Calculated properties

Q: What does optB86b-vdW+U give for hexagonal CaAuGe [P-6m2, No. 187]?
A: The mean atomic volume is 21.3 Å³ per atom.
In the lab, CaAuGe (Pnma) shows a volume of 20.76 Å³/atom (diffraction).

Q: What does r2SCAN+D3(BJ)-ATM give for trigonal Cs2NaTa3O9 [P-3m1, No. 164]?
A: The conduction-band effective mass is 0.43 m_0.

Task: estimate the BEEF-vdW result for trigonal HfNbPtS6 [P3m1, No. 156] (at the lattice parameters of HfTiPtS6).
Answer: near-Fermi-level density of states (DOS, window half-width ≈ 0.2 eV) 0.284 states/eV per atom

Task: estimate the r2SCAN+D3(BJ) result for monoclinic TeI3 [Cm, No. 8] (at the lattice parameters of TeBr3) (remark: without LO-TO splitting).
Answer: highest optical phonon frequency at Γ 192 cm-1

Task: estimate the r2SCAN result for tetragonal Au3AgCu2 [P4/mmm, No. 123].
Answer: ρ0λ along c 10.53 10⁻¹⁶ Ω m²

Q: What does r2SCAN give for Mg2CdZn2Se5 [R3m] (+1.5% biaxial strain in the (0001) plane, other dimensions held) (remark: without LO-TO splitting)?
A: The highest optical phonon frequency at Γ is 312 cm-1.

Q: What does PET-OMat-S (machine-learned potential) give for orthorhombic Ba4AsBr5 [Immm, No. 71]?
A: The ΔHf is -2.07 eV atom⁻¹.

Q: What does rVV10 give for rhombohedral Y2GeBr2 [R-3m, No. 166]?
A: The compression modulus is 31 GPa.

Task: estimate the MACE-MPA-0 (machine-learned potential) result for tetragonal MgNiO2 [I41/amd, No. 141] (remark: not the ground state).
Answer: compression modulus 157 GPa

Task: estimate the r2SCAN+rVV10 result for ZrVCoSi2 [I-4m2].
Answer: mean atomic volume 14.6 Å³ per atom

Task: estimate the Stillinger-Weber (force field) result for trigonal ordered Hg0.25Zn0.75S0.5Te0.5 [P3m1, No. 156].
Answer: second-order elastic constant C44 23.58 GPa, ν (Hill average) 0.348, polycrystalline longitudinal elastic wave velocity vl 4.563 km/s, S-wave velocity of the polycrystalline material 2.204 km/s and ΘD (elastic) 251.8 K

Q: What does rVV10 give for monoclinic ordered Hf0.5Zr0.5Se1.75Te0.25 [Pm, No. 6]?
A: The ΔHf is -1.23 eV atom⁻¹.

Task: estimate the HSE06 result for triclinic GaPOTeSe2 [P1, No. 1].
Answer: mean atomic volume 26.5 Å³ per atom

Task: estimate the r2SCAN+SOC result for full-Heusler Fe2GaV ((001) biaxial strain, ε = -2.25%).
Answer: mean atomic volume 11.0 Å³ per atom

Task: estimate the PBEsol result for α-TiPt.
Answer: lowest zone-center optical phonon frequency (negative if imaginary) 70.86 cm-1

Task: estimate the DD-RSH-CAM result for tetragonal ordered Mg0.5Zn0.5O [P4/nmm, No. 129] ((001) biaxial strain, ε = -1%).
Answer: calculated band gap Eg 5.40 eV
In experiments on Mg0.5Zn0.5O (alloy), the band gap is 4.5 eV (film).

Q: What does PBEsol give for monoclinic Sc6In3P2N [C2/m, No. 12]?
A: The near-Fermi-level density of states (DOS, window half-width ≈ 0.4 eV) is 0.521 states/eV per atom, the Hill shear modulus is 43.67 GPa, the modulus of elasticity (Hill average) is 110.8 GPa, the highest zone-center phonon frequency of the computed cell is 408.0 cm-1, the mixing energy relative to Sc2InN and Sc2InP in the R-3m structure is 38.99 meV atom⁻¹ and the ν (Hill average) is 0.269.

Task: estimate the PBEsol result for AlNbO4 [F-43m] (remark: without LO-TO splitting).
Answer: highest optical phonon frequency at Γ 1014 cm-1

Q: What does PBEsol give for β-molybdenum digermanide?
A: The near-Fermi-level density of states (DOS, window half-width ≈ 0.2 eV) is 0.233 states/eV per atom and the average Fermi velocity is 3.995 10⁵ m/s.

Q: What does r2SCAN give for monoclinic Ba2Nb2O7 [C2/m, No. 12]?
A: The a-axis length is 8.001 angstrom, the length of lattice vector b is 10.50 angstrom, the c lattice constant is 5.454 angstrom, the calculated density is 4.234 g cm⁻³, the mean nearest-neighbour distance is 1.992 angstrom and the conventional-cell β is 101.4 °.

Q: What does r2SCAN give for rhombohedral RaCaSe2 [R-3m, No. 166] (at the lattice parameters of RaPbSe2)?
A: The mean nearest-neighbour distance is 3.194 angstrom and the average Ca-site bond length (6 nearest neighbors) is 3.125 angstrom.

Task: estimate the r2SCAN result for Cd4MgSe5 [I-4m2] (on the lattice of Cd4MgS5).
Answer: mean electronic dielectric constant ε∞ 5.859 and zero-frequency electronic refractive index (directional average) 2.421

Task: estimate the WC result for CsCl-type cobalt monosilicide [Pm-3m, No. 221].
Answer: magnetic moment 0.26 μB per atom

Q: What does BEEF-vdW give for Ta2W3Mo2 [R-3m]?
A: The mean atomic volume is 16.6 Å³ per atom.